Volume: calculated and measured

Ag5BiO4 (P21/c)
- calculated, HSE06: 17.05 Å³/atom
- calculated, r²SCAN: 16.48 Å³/atom
- lab: 16.38 Å³/atom (diffraction)

Tl2TeO3 (Pban)
- calculated, r²SCAN: 21.44 Å³/atom
- lab: 20.07 Å³/atom (diffraction)
- lab: 20.17 Å³/atom (298 K, diffraction)

double perovskite LiLa2SbO6
- calculated, HSE06: 12.9 Å³/atom
- calculated, r²SCAN: 12.87 Å³/atom
- calculated, PBEsol: 12.72 Å³/atom
- lab: 12.81 Å³/atom (diffraction)

Rb2GeS3 (C2/m)
- calculated, PBE: 32.27 Å³/atom
- calculated, r²SCAN: 31.05 Å³/atom
- calculated, HSE06: 31.82 Å³/atom
- lab: 30.40 Å³/atom (296 K, diffraction)

metamunirite (NaVO3)
- calculated, r²SCAN: 13.7 Å³/atom
- calculated, r2SCAN+rVV10: 13.27 Å³/atom
- calculated, r2SCAN+U: 14.38 Å³/atom
- lab: 13.85 Å³/atom (diffraction)

NiAs-type RhBi (P63/mmc)
- calculated, PBEsol: 20.64 Å³/atom
- calculated, PBE: 21.61 Å³/atom
- calculated, r²SCAN: 21.02 Å³/atom
- lab: 20.55 Å³/atom (diffraction)

TiRuSi (Ima2)
- calculated, PBE: 14.31 Å³/atom
- calculated, r²SCAN: 14.1 Å³/atom
- lab: 14.16 Å³/atom (diffraction)

Mo2Si4O7(PO4)4 (P-1)
- calculated, r2SCAN+U: 13.85 Å³/atom
- lab: 13.73 Å³/atom (diffraction)

K2HgSnSe4 (I-42m)
- calculated, HSE06: 29.6 Å³/atom
- calculated, LDA: 26.24 Å³/atom
- calculated, r²SCAN: 29.06 Å³/atom
- lab: 28.27 Å³/atom (diffraction)

Li2CaGeO4 (I-42m)
- calculated, PBEsol: 10.76 Å³/atom
- calculated, HSE06: 10.88 Å³/atom
- calculated, PBE: 11.3 Å³/atom
- lab: 10.89 Å³/atom (diffraction)

FeNbTe2 (Pmna)
- calculated, PBEsol: 22.27 Å³/atom
- calculated, r²SCAN: 24.72 Å³/atom
- calculated, r2SCAN+rVV10: 23.58 Å³/atom
- lab: 22.38 Å³/atom (diffraction)

NaSCN (Pnma)
- calculated, PBEsol: 18.81 Å³/atom
- calculated, PBE: 20.03 Å³/atom
- calculated, HSE06: 19.59 Å³/atom
- lab: 19.36 Å³/atom (diffraction)

Tb2FeSi2 (C2/m)
- calculated, PBE: 19.12 Å³/atom
- calculated, r2SCAN+rVV10: 19.35 Å³/atom
- calculated, r²SCAN: 19.55 Å³/atom
- lab: 19.24 Å³/atom (diffraction)

RbSb (P21/c)
- calculated, PBEsol: 41.19 Å³/atom
- calculated, r²SCAN: 42.8 Å³/atom
- calculated, r2SCAN+rVV10: 41.38 Å³/atom
- lab: 41.24 Å³/atom (293 K, diffraction)

C14H4O6 (P21/c)
- calculated, r2SCAN+rVV10: 9.95 Å³/atom
- lab: 10.51 Å³/atom (296 K, diffraction)

vacancy-ordered double perovskite Cs2MoCl6 (Fm-3m)
- calculated, r²SCAN: 30.81 Å³/atom
- calculated, LDA: 26.86 Å³/atom
- calculated, PBE: 33.05 Å³/atom
- lab: 29.58 Å³/atom (293 K, diffraction)